{"formula": "ScNbO4", "sg": "C2/c", "xc": "GGA-PBEsol", "remark": "without LO-TO splitting", "top zone-centre optical mode [cm^-1]": 794}
{"formula": "Sc2Ti2SiGe", "sg": "Imma", "xc": "GGA-PBEsol", "bulk modulus [GPa]": 107}
{"formula": "Ca2AuBi", "sg": "Fm-3m", "xc": "LDA", "softest optical mode frequency at q = 0 (negative if unstable) [cm^-1]": 35.95}
{"formula": "V3In", "sg": "Cmmm", "xc": "HSE06", "softest optical mode frequency at q = 0 (negative if unstable) [cm^-1]": 56.11}
{"formula": "MgZrP2", "sg": "R-3m", "xc": "PET-OMAD-S (machine-learned potential)", "bulk modulus [GPa]": 86}
{"formula": "TiMo2CN2", "sg": "I4mm", "xc": "PET-OMAD-S (machine-learned potential)", "volume [Å³/atom]": 10}
{"formula": "TaNbV2C3", "sg": "R3m", "xc": "GGA-PBEsol", "density of states within about 0.2 eV of the Fermi energy [states/eV per atom]": 0.528}
{"formula": "Rb2AuH5", "sg": "I4mm", "case": "+2.4% biaxial strain in the (001) plane", "xc": "PET-MAD-S 1.6+D3(BJ) (machine-learned potential)", "remark": "without LO-TO splitting", "top zone-centre optical mode [cm^-1]": 2114}
{"formula": "Cs2KRuH6", "sg": "Fm-3m", "xc": "LDA", "formation energy [eV atom⁻¹]": -0.3}
{"formula": "NbCo4Al", "sg": "F-43m", "xc": "GGA-PBEsol", "remark": "without LO-TO splitting", "top zone-centre optical mode [cm^-1]": 408}
{"formula": "ZnV2O6", "sg": "Amm2", "case": "pressure: 2 GPa", "xc": "LDA", "volume [Å³/atom]": 14, "experiment": "ZnV2O6 (C2) at ambient pressure: volume = 11.07 Å³/atom (diffraction)"}
{"formula": "Al2PBi", "sg": "I-42d", "xc": "DSH", "calculated E_gap [eV]": 1.4}
{"formula": "Ti2PdCu", "sg": "P4/mmm", "xc": "PBEsol+SOC", "density of states within about 0.2 eV of the Fermi energy [states/eV per atom]": 1.368}
{"formula": "Ga2Te3", "sg": "C2/m", "xc": "rVV10", "volume [Å³/atom]": 32}
{"formula": "Li7TaO6", "sg": "R3", "case": "-1.5% biaxial strain parallel to (11-20)", "xc": "DD-RSH-CAM", "calculated min. direct gap [eV]": 8.329}
{"formula": "Ti3RuCN3", "sg": "Pmm2", "xc": "GGA-PBEsol", "volume [Å³/atom]": 10}
{"formula": "ordered TiSSe0.5Te0.5", "sg": "P3m1", "xc": "LDA", "formation energy [eV atom⁻¹]": -1.2}
{"formula": "Y2In2GaN5", "sg": "R-3m", "xc": "GGA-PBEsol", "softest optical mode frequency at q = 0 (negative if unstable) [cm^-1]": 61.83, "mean clamped-ion dielectric constant": 9.462, "long-wavelength refractive index n_∞ averaged over polarisation directions": 3.076}
{"formula": "CsKYInCl6", "sg": "R3", "xc": "r2SCAN+D3(BJ)", "mean clamped-ion dielectric constant": 2.880, "long-wavelength refractive index n_∞ averaged over polarisation directions": 1.697, "birefringence (n_e − n_o)": -0.028}
{"formula": "Na2ScInI6", "sg": "R3", "xc": "r2SCAN+SOC", "calculated E_gap [eV]": 1.9}
{"formula": "V5Ni", "sg": "Cmmm", "xc": "SevenNet-l3i5 (machine-learned potential)", "Voigt–Reuss–Hill shear modulus [GPa]": 45.64, "Hill Young's modulus E_H [GPa]": 126.7, "Poisson's ratio ν_H in the Hill approximation": 0.388, "polycrystalline longitudinal elastic wave velocity v_l [km s⁻¹]": 6.151, "transverse sound velocity v_t of the polycrystalline aggregate [km s⁻¹]": 2.628, "Debye characteristic temperature from elastic data [K]": 374.9}
{"formula": "Sn3Si7", "sg": "I-4m2", "case": "+1.5% uniaxial strain along [110]", "xc": "SevenNet-l3i5 (machine-learned potential)", "volume [Å³/atom]": 25}
{"formula": "Ba2PdGe", "sg": "Amm2", "xc": "PET-MAD-S 1.6 (machine-learned potential)", "softest optical mode frequency at q = 0 (negative if unstable) [cm^-1]": 38.18}
{"formula": "Zr4RhCu", "sg": "Cmmm", "case": "fixed Ti4RhCu cell", "xc": "r²SCAN", "density of states within about 0.2 eV of the Fermi energy [states/eV per atom]": 0.392}
{"formula": "Ti4VC4", "sg": "I4/m", "xc": "PET-OMat-S (machine-learned potential)", "Voigt–Reuss–Hill shear modulus [GPa]": 140.4, "Hill Young's modulus E_H [GPa]": 341.8, "elastic stiffness coefficient c11 [GPa]": 393.6, "elastic stiffness coefficient c12 [GPa]": 95.69, "elastic stiffness coefficient c13 [GPa]": 100.5, "elastic stiffness coefficient c33 [GPa]": 433.5}
{"formula": "BeMgCd2Te4", "sg": "P-42m", "case": "+0.8% biaxial strain parallel to (001)", "xc": "GGA-PBEsol", "volume [Å³/atom]": 31}
{"formula": "ScHOSe", "sg": "P21/m", "xc": "r²SCAN", "crystallographic density D_x [g/cm³]": 4.078, "mean nearest-neighbour (NN) spacing [angstrom]": 1.697, "a-axis length [angstrom]": 5.442, "cell length b [angstrom]": 3.753, "c [angstrom]": 6.141, "conventional-cell β [°]": 113.8}
{"formula": "Zr4Ta3TiGe4", "sg": "I-42m", "xc": "r²SCAN", "remark": "without LO-TO splitting", "top zone-centre optical mode [cm^-1]": 306}
{"formula": "Cs2K2ZnP2", "sg": "R-3m", "case": "+1.5% biaxial strain parallel to (11-20)", "xc": "r²SCAN", "softest optical mode frequency at q = 0 (negative if unstable) [cm^-1]": 39.95, "mean clamped-ion dielectric constant": 4.452, "long-wavelength refractive index n_∞ averaged over polarisation directions": 2.110}
{"formula": "Ca2CrSbO6", "sg": "C2/m", "xc": "PET-OMat-S (machine-learned potential)", "softest optical mode frequency at q = 0 (negative if unstable) [cm^-1]": 90.10}
{"formula": "ordered CdSn0.5Ge0.5N2", "sg": "I-4", "xc": "B3LYP", "volume [Å³/atom]": 15}
{"formula": "ordered Mg0.5Cd0.25Zn0.25O", "sg": "R-3m", "case": "+2% uniaxial deformation along [0001]", "xc": "r²SCAN", "energy relative to the unstrained structure [meV per atom]": 3.442, "stress along the uniaxial loading direction (positive for tension) [GPa]": 5.479}